Calculated properties

Task: estimate the BEEF-vdW result for AlBrI2 [Cm].
Answer: formation energy -1.0 eV per atom

Task: estimate the DFT (PBEsol) result for orthorhombic barium silicide.
Answer: volume 28 Å³ per atom
In experiments on it, the volume is 29.03 Å³/atom (diffraction).